Computed values

r2SCAN predicts that K₂TaO₃F (I4mm) has an E_coh (SOC) of 5.58 eV/atom.
When C4H16ClN8NpO6 (C2/c) is measured, the volume is 10.12 Å³/atom (diffraction). r2SCAN+rVV10 predicts that C4H16ClN8NpO6 (C2/c) has a mean atomic volume of 10 Å³/atom.
r2SCAN predicts that Sc₂Zr₃Rh₂ (C2/m) has a reflectance at a wavelength of 450 nm of 47 %, a reflectance at a wavelength of 550 nm of 55 %, a reflectance at a wavelength of 633 nm of 56 % and a reflectance at a wavelength of 650 nm of 56 %.
Experimentally, MgO (Fm-3m) has a band gap of 7.8 eV. Experimentally, MgO (rocksalt, Fm-3m) has a band gap of 7.5 eV (approximate value). HSE06 predicts that MgO (magnesia) (P6₃mc) has a theoretical min. direct gap of 5.24 eV and a theoretical band gap including spin-orbit coupling of 5.24 eV.
r2SCAN+rVV10 shifted to the HSE06 gap gives CsCaPmBr₆ (P3̄1c) (remark: 4f levels left out) a photon energy at which the direct absorption coefficient reaches 1 μm⁻¹ of 5.75 eV, a theoretical E_onset − Eg of 0.02 eV, a photon energy at which the direct absorption coefficient reaches 10 μm⁻¹ of 5.82 eV, a direct optical absorption coefficient α at λ = 589 nm of 0.00 per μm and a maximum theoretical PV efficiency for a 0.5-micrometer-thick absorber (direct absorption only) of 0.0 %.
r2SCAN+rVV10 shifted to the HSE06 gap gives CsNaLaCl5 (C2/c) a 589 nm refractive index for polarization 8° off the c-axis of 1.60, a n(589 nm) nearly ⊥ bc of 1.63 and a refractive index nb at 589 nm of 1.63.
r2SCAN+U shifted to the HSE06 gap predicts that Mg₂VF₆ (P4₂/mnm) has a long-wavelength limit of the optical refractive index n∞ of 1.44, an electronic dielectric constant of 2.07, a refractive index at 589 nm of 1.45, a long-wavelength birefringence of 0.014, a birefringence at a wavelength of 589 nm of 0.014 and an Abbe coefficient of 98.
r2SCAN+rVV10 predicts that C₄H₁₄MnN₈O₆ (P1̄) has a stiffness coefficient c24 of 1.0 GPa, a stiffness coefficient c25 of -1.7 GPa, a stiffness coefficient c26 of -6.3 GPa, a stiffness coefficient c34 of 0.0 GPa, a stiffness coefficient c35 of 8.5 GPa and a stiffness coefficient c36 of -3.8 GPa.
HSE06 predicts that TlSrSmBr6 (P-31c) (remark: 4f levels left out) has a theoretical electronic band gap of 4.5 eV.
In experiments on AgI (iodyrite, P63mc), the size of the birefringence is 0.01 (single crystal, at 589 nm). In experiments on AgI (phase not stated), the refractive index is 2.218 (at 589 nm, 298 K) and the electronic permittivity is 4.91 (low temperature). r2SCAN+rVV10 shifted to the HSE06 gap predicts that silver(I) iodide-IV has a long-wavelength limit of the optical refractive index n∞ of 2.28, an electronic dielectric constant of 5.20, a refractive index at 589 nm of 2.42, a long-wavelength birefringence of 0.084, a birefringence at a wavelength of 589 nm of 0.082 and a photon energy at which the direct absorption coefficient reaches 1 μm⁻¹ of 2.42 eV.
r2SCAN predicts that cotunnite-type SrH2 (Pnma) has a principal EFG component Vzz at the Sr site of 2.81 ×10²¹ V/m², an asymmetry parameter of the electric field gradient at Sr of 0.93, a Sr NQCC (absolute value) of 20.8 MHz and a highest Sr NQR frequency of 3.21 MHz.
r2SCAN gives TiPtCuZn (F-43m) (remark: metallic, and in good metals electrons carry most of the heat) a Pugh's ratio B/G of 4.55, a longitudinal sound velocity vL of 4.55 km s⁻¹, a transverse sound velocity of 1.87 km s⁻¹, a mean sound speed of 2.12 km s⁻¹, a θD of 261 K and a κ_min of 0.79 W/m·K.